Simulation summary

formula	space group	case	method	remark	result	experimental value
Fe3 Ru1 Si4	R3	under biaxial strain of -1% in the (0001) plane	HSE06	doubtful: the k-points may have missed a band edge, or a crossing of bands	calculated bandgap energy 1.2 eV	-
In1 Sb1 Se1 Te2	-	atomically thin sheet, +6% in-plane biaxial strain	GGA-PBE	without LO-TO splitting	highest optical phonon frequency at Γ 146 cm⁻¹	-
ordered Cd₀.₅Zn₀.₅SnSb₂	Aem2	-	MACE-MPA-0 (machine-learned potential)	-	bulk elastic modulus 39 GPa	-
Mg1 N2 Sn1	R3m	-	GGA-PBEsol	-	polycrystalline shear modulus in the Voigt-Reuss-Hill approximation 55.49 GPa; VRH-averaged elastic modulus E 144.6 GPa; second-order elastic constant C11 228.1 GPa; second-order elastic constant C12 86.91 GPa; second-order elastic constant C13 60.36 GPa; second-order elastic constant C33 230.8 GPa	-
NaTl-type LiAl	-	-	GGA-PBEsol	-	second-order elastic constant C44 56.18 GPa; Poisson's ratio (Voigt–Reuss–Hill average) 0.217; longitudinal sound speed in the polycrystalline material 7.371 km/s; transverse elastic wave velocity in the polycrystal 4.433 km/s; ΘD (elastic) 580.1 K	-
B4 Fe1 Gd2	Ibam	-	PBE+U	-	largest single-site spin moment (m_max) 6.920 μ_B	-
ordered NbWAs₁.₅P₂.₅	Cm	uniaxially strained by +1% along [010]	GGA-PBEsol	-	E(ε) − E(0) 1.166 meV atom⁻¹; uniaxial tensile stress (negative in compression) 2.197 GPa	-
fluorite-type CoSi₂	-	-	r²SCAN	without LO-TO splitting	highest optical phonon frequency at Γ 348 cm⁻¹	-
Na2ZnSe2	P21/c	on the lattice of Na2ZnS2	GGA-PBE	-	average nearest-neighbor distance ⟨dNN⟩ 2.559 angstrom; mean first-shell distance at the Se site 2.466 angstrom	-
C1 Ni2 V3 W1	Fd3̄m	-	GGA-PBE	-	a 11.06 angstrom	-
h-ScN	P6₃/mmc	-	LDA	-	ΘD (elastic) 625.3 K	ScN (Fm-3m): Debye temperature = 721 K
ordered In₀.₅Ga₀.₅AlO₃	Cm	-	GGA-PBEsol	-	formation energy from the elements -2.4 eV/atom	-
Gd1 La1 O2 Te1	P3m1	-	GGA-PBE	-	formation energy from the elements -2.9 eV/atom	-
ordered Sn₀.₅Ge₀.₂₅Si₀.₂₅O₂	C2/m	-	GGA-PBEsol	-	hole conductivity effective mass (directional harmonic mean) 1.474 m₀	-
ordered TiSi₀.₅Ge₀.₅O₄	Imm2	under biaxial strain of -2% in the (001) plane	GGA-PBEsol	-	E(ε) − E(0) 9.430 meV atom⁻¹; average in-plane stress (tensile positive) -8.224 GPa	-
BaTiO3	Amm2	+1% uniaxial strain along [010]	rigid-ion Morse (force field)	doubtful	E(ε) − E(0) 0.910 meV atom⁻¹; uniaxial tensile stress (negative in compression) 2.248 GPa	-
ordered Mg₀.₅Zn₀.₅SnO₃	R3	-	r²SCAN	-	me* 0.27 m₀	-
O3 Sr1 Ti1	Amm2	-	PBE+U	doubtful	calculated minimum direct band gap 2.616 eV	O3 Sr1 Ti1 (Pm-3m): smallest direct gap = 3.85 eV (spectroscopic ellipsometry at room temperature)
MgZnO2	Cm	+2.4% uniaxial strain along [010], other dimensions held	r²SCAN	-	E(ε) − E(0) 4.483 meV atom⁻¹; uniaxial tensile stress (negative in compression) 5.188 GPa	-
wurtzite CdSe	-	uniaxially strained by +1% along [0001]	Stillinger-Weber (force field)	without LO-TO splitting	highest optical phonon frequency at Γ 259 cm⁻¹	-
Ga2 In1 Sb3	P3m1	-	GGA-PBE	-	a 4.489 angstrom; lattice parameter c 11.02 angstrom; ρ 5.348 g/cm3; average nearest-neighbor distance ⟨dNN⟩ 2.715 angstrom	-
Co1 F6 Li1 Pd1	P4₂nm	-	PBE+U	-	atomic volume 12 Å3/atom	-
rock-salt PbTe	Fm3̄m	P = 0.5 GPa	HSE06@PBE	-	calculated bandgap energy 1.0 eV	PbTe (cubic, Fm-3m) at ambient pressure: band gap = 0.29 eV (300 K)
HfNi12Ga3	P4/mmm	+2% biaxial strain in the (001) plane	GGA-PBE	doubtful	average DOS within approximately ±0.4 eV of the Fermi level 0.773 states/eV per atom	-